Calculated properties

HSE06 hybrid DFT predicts that the Ru-Co-Ir compound Ru4Co5Ir3 (C2, monoclinic) (remark: doubtful: it includes the strain energy of another functional's geometry) has an E_form of 0.46 eV per atom.

DFT (PBEsol) predicts that BaTiS4 (barium titanium sulfide) (C2/c, monoclinic) has an E_form of -1.36 eV per atom.

r2SCAN meta-GGA predicts that Rb2TiF5 (rubidium titanium fluoride) (Immm, orthorhombic) has an E_form of -3.38 eV per atom.

PET-OMat-S (machine-learned potential) gives HfNb2Sb (Cmcm) an E_form of -0.27 eV per atom.

PET-MAD-S 1.6 (machine-learned potential) predicts that the Au-In-Bi compound Au4InBi (Cmcm, orthorhombic) has an E_form of -0.06 eV per atom.

r2SCAN meta-GGA predicts that Cs2Li3I5 (cesium lithium iodide) (C2/m, monoclinic) has an E_form of -1.67 eV per atom.

r²SCAN+D3(BJ) predicts that W2Mo3S6Se4 (Cm) has an E_form of -0.90 eV per atom.

When Ga7Te10 (R32) is measured, the formation enthalpy is -0.584 eV per atom (relying on a tabulated enthalpy of Ga₂Te₃, at 298 K, by the electromotive force method). rev-vdW-DF2 gives Ga7Te10 (gallium telluride) (R32, rhombohedral) (remark: doubtful: it includes the strain energy of another functional's geometry) an E_form of -0.30 eV per atom.

r²SCAN+rVV10 gives Au8Ba6Pd8PtRu (P2, monoclinic) an E_form of -0.53 eV per atom.

DFT (PBEsol) predicts that Ga5PAs3Sb (R3m) has an E_form of -0.26 eV per atom.

r2SCAN meta-GGA gives CaMgPSbSr (Cmc21, orthorhombic) an E_form of -1.18 eV per atom.

MACE-MPA-0 (machine-learned potential) predicts that the Sc-Sn-Bi compound Sc4SnBi (Imma, orthorhombic) has an E_form of -0.55 eV per atom.

PET-OMat-S (machine-learned potential) gives the Mo-Ag compound Mo5Ag2 (I4/mmm, tetragonal) an E_form of 0.27 eV per atom.

DFT (PBEsol) predicts that BrCdCl3Na2 (Amm2, orthorhombic) has an E_form of -1.51 eV per atom.

r²SCAN+D3(BJ)-ATM gives a nanosheet of OSSb2Se (C2/m, monoclinic) (1-layer-thick film) an E_form of -0.60 eV per atom.

r²SCAN+SOC gives Mg3HfAu4 (P4/mmm) (remark: doubtful: it includes the strain energy of another functional's geometry) an E_form of -0.59 eV per atom.